Simulation summary

tetragonal CsZn4BiAs2 in P4/mmm, -2% axial strain in the [001] direction; PET-OMat-S (machine-learned potential) (remark: without LO-TO splitting); ω_max(Γ): 199 cm^-1
LaMgPtGe2 in I-4m2; DFT-HSE06; calculated band gap: 0.0 eV
trigonal ordered Cs1.5Li0.5Mo0.5W0.5O4 in P3m1; DFT-PBEsol; electron effective mass m*: 2.72 m_e
monoclinic ordered BaCaSi0.5Ge0.5Se4 in Pm, using the Ba2Ca2SiGeS8 cell parameters; DFT-HSE06; calculated band gap: 2.4 eV
monoclinic K2CaI2Br2 in Cm; DFT-r2SCAN; V/N: 38 A^3/atom
Zr2AuAl3 in R-3m; HISS; lowest ω_opt(Γ) (< 0 if imaginary): 98.79 cm^-1
Sn2HfGeN4 in Cm; SevenNet-0 (machine-learned potential) (remark: without LO-TO splitting); ω_max(Γ): 698 cm^-1
trigonal KGeO6I in P312; PBEsol+D3(BJ); formation energy: -1.3 eV atom⁻¹
cubic YWF6 in Fm-3m; DFT-HSE06; formation energy: -2.9 eV atom⁻¹
CaAgAsO4 in I-4; DFT-r2SCAN; electron effective mass m*: 0.50 m_e
tetragonal VFe2 in I4/mmm; MACE-MPA-0 (machine-learned potential); C44: 94.61 GPa; VRH Poisson's ratio: 0.307; longitudinal sound velocity vl (polycrystalline): 6.043 km s⁻¹; polycrystalline shear wave velocity: 3.190 km s⁻¹; Debye temperature from elastic constants: 462.2 K
monoclinic Sr4AgAs in P2/m; HSE06+D3(BJ); lowest ω_opt(Γ) (< 0 if imaginary): 39.38 cm^-1
ferroelectric lithium metatantalate, +3% strain along the [0001] axis, no transverse cell relaxation; DD-PBE0; calculated band gap: 5.7 eV [experimental value: unstrained LiTaO3 (R3c): band gap 4.8 eV (powder, UV-vis diffuse reflectance)]
trigonal TaNbN in P-3m1; DFT-r2SCAN; unit-cell parameter a: 3.099 angstrom; c-axis lattice parameter: 9.741 angstrom; density ρ: 11.80 g cm⁻³; mean nearest-neighbour distance: 2.173 angstrom
TaNb3Ni2 in Amm2; DFT-PBEsol; lowest ω_opt(Γ) (< 0 if imaginary): 114.5 cm^-1
Si5C3Ge2 in I-4m2; PET-OMat-S (machine-learned potential); lowest ω_opt(Γ) (< 0 if imaginary): 62.62 cm^-1
tetragonal TiMn2 in I4/mmm; DFT-HSE06; lowest ω_opt(Γ) (< 0 if imaginary): 235.2 cm^-1
tetragonal MoNiAl2 in P4/mmm; DFT-r2SCAN; density of states within about 0.2 eV of the Fermi energy: 0.405 states/eV per atom; mean magnitude of the group velocity on the Fermi surface: 3.151 10⁵ m/s
rhombohedral Pt3STe3Se2 in R3; SCAN+rVV10 (remark: doubtful: the cell and its end members may not have kept one structure); mixing enthalpy with respect to R3 Pt3SSe5 and R3 Pt3STe5: 16.38 meV atom⁻¹
cubic MgSc2Au in Fm-3m; DFT-PBEsol; bulk modulus: 83 GPa
tetragonal Li2SrSnTe4 in I-42m; MACE-MPA-0 (machine-learned potential); C44: 11.62 GPa; largest normal-mode wavenumber at the simulation cell's Brillouin-zone center: 286.8 cm^-1; VRH Poisson's ratio: 0.301; longitudinal sound velocity vl (polycrystalline): 2.935 km s⁻¹; polycrystalline shear wave velocity: 1.565 km s⁻¹; Debye temperature from elastic constants: 162.8 K
hexagonal V4ZnGeC2 in P-6m2; DFT-PBEsol; calculated band gap: 0.0 eV
hexagonal Ni2Si3 in P63/mmc; rMS-RPBEl; formation energy: -0.4 eV atom⁻¹
trigonal RhCu2Al3 in P-3m1; rev-vdW-DF2; formation energy: -0.5 eV atom⁻¹